First-principles data

BiFeSrPbO6 (F-43m), at 9 GPa / PBE (remark: not the ground state) / total magnetic moment per atom: 0.29 μ_B/atom
delta-HAlO2 (Pmn21), at 2.5 GPa / PBE / lowest ω_opt(Γ) (< 0 if imaginary): 275.8 1/cm / average high-frequency dielectric constant: 3.191 / n_avg (long-wavelength limit, mean over directions): 1.786 [measured: HAlO2 (boehmite, Cmcm) at ambient pressure: refractive index = 1.65 (at 589 nm)]
NaAgO (F-43m), -1% biaxial strain in the (001) plane / PBE0 / calculated E_g^dir: 0.832 eV
GaAlN2 (P3m1) / PBEsol / unit cell dimension a: 3.148 Å / c: 5.100 Å / density: 4.731 g/cc / average nearest-neighbor distance ⟨d_NN⟩: 1.910 Å / d_min(Al–first shell): 1.899 Å / maximum first-shell bond length around aluminum: 1.907 Å
ReWSe3Te (Imm2) / r2SCAN+rVV10 (remark: doubtful) / DOS within ~0.4 eV of E_F: 0.305 states/eV per atom / spin polarisation in the vicinity of the Fermi level: 59.04 %
SbB2P3 (Cmcm) / MACE-MPA-0 (machine-learned potential) (remark: doubtful: it includes the strain energy of another functional's geometry) / formation energy from the elements: 0.26 eV per atom
SnCaO3 (R-3), at 3 GPa / PBE / volume per atom: 13.5 Å³/atom [measured: SnCaO3 (R-3) at ambient pressure: volume = 13.29 Å³/atom (diffraction)]
Sr2HfTiO6 (P4/mmm) / LAK (remark: doubtful: it includes the strain energy of another functional's geometry) / formation energy from the elements: -3.62 eV per atom
BeLiAs (P4/nmm), under biaxial strain of +1.5% in the (110) plane / GW (G₀W₀@PBE) / calculated energy band gap: 1.80 eV
TiVHf2O8 (Pmm2) / PBEsol / total magnetic moment per atom: 0.08 μ_B/atom
In3Au3N2Sb2 (P4mm), keeping the Au3In3N2Bi2 lattice / r2SCAN / DOS within ~0.2 eV of E_F: 0.396 states/eV per atom
Al4N3P (P3m1) / PBEsol / C33: 276.6 GPa / C44: 62.86 GPa
Cu2CaSrSb2 (P-3m1), uniaxial [0001] strain of -1% / PBE / average lateral strain: 0.149 %
Fe2Co2PdNi (P4/mmm) / PBE / DOS within ~0.2 eV of E_F: 0.893 states/eV per atom / spin polarisation in the vicinity of the Fermi level: -68.45 % / largest local magnetic moment (spin contribution): 2.781 μ_B
SnSi2C3 (I-4m2) / PBE / harmonic mean of the directional hole effective masses: 0.432 m0
Sn5Si7 (P3m1), under biaxial strain of -1.6% in the (10-10) plane / PBE / calculated energy band gap: 0.00 eV